Q: What does WC give for Ba2RhVO6 (barium rhodium vanadium oxide) (Fm-3m) (lattice parameters set to Ba2RhNbO6 values) (remark: doubtful: the gap is so narrow that the bands may be crossed or inverted)?
A: The theoretical band gap is 0.1 eV.

Task: estimate the hybrid DFT (HSE06) result for SnTi2CGe2 (I-4m2) (remark: doubtful: it relaxed to a cell whose proportions differ from the given one's by over 8%).
Answer: volume 21 Å³ per atom

Task: estimate the PET-OMat-S (machine-learned potential) result for Zr3NiIn2 intermetallic (P-3m1) (remark: without LO-TO splitting).
Answer: highest zone-center phonon 214 cm⁻¹

Task: estimate the PET-OMat-S+D3(BJ) (machine-learned potential) result for KLiRbIrH6 (F-43m) (remark: without LO-TO splitting).
Answer: highest zone-center phonon 2232 cm⁻¹

Task: estimate the evGW0@r2SCAN result for Ba3SiO5 (P-43m).
Answer: theoretical band gap 4.7 eV

Q: What does DFT-PBEsol give for Ca2Pd3Sb (calcium palladium antimonide) (R-3m)?
A: The volume is 20 Å³ per atom.

Q: What does PBEsol+DMFT give for L21 MnCo2Al (+1.6% biaxial strain parallel to (001))?
A: The largest lasting moment of a d shell in the paramagnet is 3.245 μB and the largest instantaneous moment of a d shell is 3.467 μB.

Q: What does DFT-PBEsol give for Na2Ga2SeTe3 (C2)?
A: The volume is 31 Å³ per atom.

Task: estimate the MS2 result for half-Heusler HfCoBi.
Answer: volume 19 Å³ per atom

Q: What does DFT (r2SCAN) give for Cu2ZnSnSe3Te (Cm) (-1.2% biaxial strain parallel to (001))?
A: The lattice constant a is 8.134 Å, the lattice constant b is 8.072 Å, the lattice constant c is 7.152 Å, the density is 5.798 g/cm³, the mean distance to the nearest neighbour is 2.455 Å and the shortest distance from Zn to its first shell of neighbours is 2.469 Å.

Task: estimate the DFT (r2SCAN) result for SrIr2O6 (strontium iridium oxide) (P-31m) (strained +1.8% in shear between [11-20] and [1-100]).
Answer: density of states within about 0.2 eV of the Fermi level 0.511 states/eV per atom, spin polarisation near the Fermi level 51.79 % and largest spin moment on one atom 0.490 μB

Q: What does DFT-PBEsol give for Si2N2O (Cmc2_1) (+4.5% biaxial strain parallel to (001))?
A: The energy relative to the unstrained cell is 53.78 meV/atom and the mean in-plane stress, positive in tension is 15.86 GPa.

Measurements on ScVO4 (I41/amd) find a highest zone-centre phonon of 914.2 cm⁻¹ (powder, Raman).
Task: estimate the DFT-PBEsol result for zircon-type ScVO4 (I41/amd) (remark: without LO-TO splitting).
Answer: highest zone-center phonon 922 cm⁻¹

Task: estimate the DFT-PBEsol result for Sc2SiGeO7 (Cm).
Answer: elastic Debye temperature 570.9 K

Task: estimate the DFT (r2SCAN) result for AgSeO3 (P2_1/m).
Answer: mean distance from the Se site to its first shell of neighbours 1.814 Å

Task: estimate the DFT (r2SCAN) result for GeSi7C2 (R3m) ((0001) biaxial strain, ε∥ = -3%, ε⊥ = 0).
Answer: lowest optical phonon at the zone centre (negative if imaginary) 79.03 cm⁻¹

Q: What does hybrid DFT (HSE06) give for Al3Ni2 (Immm) (-1% biaxial strain in the (100) plane) (remark: doubtful: it relaxed to a cell whose proportions differ from the given one's by over 8%)?
A: The volume is 13 Å³ per atom.

Task: estimate the DFT (r2SCAN) result for Cu2ZnSnSeTe3 (Cm).
Answer: volume 27 Å³ per atom

Q: What does DFT (LDA) give for Li2Nb2Se3S (P3m1) (remark: doubtful)?
A: The mean electronic relative permittivity is 13.03 and the long-wavelength refractive index (mean over directions) is 3.609.

Q: What does SOGGA give for InNiSb (indium nickel antimonide) (F-43m)?
A: The density of states within about 0.4 eV of the Fermi level is 0.403 states/eV per atom.

Q: What does WC give for GaAl3As2PSb (Pm)?
A: The formation energy is -0.3 eV per atom.

Task: estimate the revPBE0 result for Al4BP5 (R3m).
Answer: theoretical smallest direct gap 2.660 eV

Task: estimate the vdW-DF-cx result for KBa2ReO6 (potassium barium rhenium oxide) (Fm-3m).
Answer: formation energy -2.5 eV per atom

Task: estimate the DFT-PBEsol result for WCrSi2C4 (P3m1) (lattice parameters set to WMoSi2C4 values).
Answer: magnetic moment 0.1 μB per atom

Q: What does DFT-PBEsol give for SnPt3O8 (C2/m) (remark: doubtful)?
A: The mean electronic relative permittivity is 12.12 and the long-wavelength refractive index (mean over directions) is 3.482.

Q: What does DFT-PBEsol give for CsK2F3 (cesium potassium fluoride) (P-3m1)?
A: The formation energy is -2.7 eV per atom.

Task: estimate the DFT-PBEsol result for ScTiSi (scandium titanium silicide) (P4/nmm).
Answer: formation energy -0.7 eV per atom

Task: estimate the MACE-MPA-0 (machine-learned potential) result for CsAlS2 (cesium aluminum sulfide) (C2/c) (+2.4% [010] uniaxial strain).
Answer: volume 33 Å³ per atom

Task: estimate the DFT-PBEsol result for Cs3KS2 (cesium potassium sulfide) (P-4m2).
Answer: static dielectric constant 8

Task: estimate the DFT (r2SCAN) result for InGa3Al2As6 (indium gallium aluminum arsenide) (Pmm2).
Answer: transverse speed of sound in a polycrystal 2.968 km/s and elastic Debye temperature 341.6 K

Task: estimate the DFT (LDA) result for MgZn4Se3Te2 (R3m) (+1% biaxial strain in the (0001) plane).
Answer: theoretical band gap 0.5 eV

Q: What does DFT-PBEsol give for Ga3B2As4Sb (R3m) (remark: without LO-TO splitting)?
A: The highest zone-center phonon is 620 cm⁻¹.